DFT results

Within HLE17, Co3AgAl4 in P4/mmm (at 1.5 GPa) is found to have a DOS near E_F (about ±0.2 eV) of 0.508 states/eV per atom.
Within revTPSS, rhombohedral LuBiO2 in R-3m, no. 166 is found to have a DOS near E_F (about ±0.2 eV) of 0.133 states/eV per atom.
Experiment gives unstrained FeAl (Pm-3m) an ordered moment of 0 μB (for Fe). B2 iron monoaluminide (under biaxial strain of +1.6% in the (111) plane) was studied in LDA, where its DOS near E_F (about ±0.2 eV) equals 1.194 states/eV per atom, its average Fermi velocity equals 3.014 10⁵ m/s, its spin polarisation near the Fermi level equals -62.46 % and its maximum atom-resolved spin moment equals 0.652 μ_B.
Nb5MoSn2 in P-4m2 (-3% biaxial strain in the (001) plane, other dimensions held) was studied in r2SCAN, where its DOS near E_F (about ±0.2 eV) equals 0.837 states/eV per atom, its strain energy per atom equals 48.64 meV atom⁻¹ and its mean in-plane stress σ_∥ (positive = tensile) equals -15.09 GPa.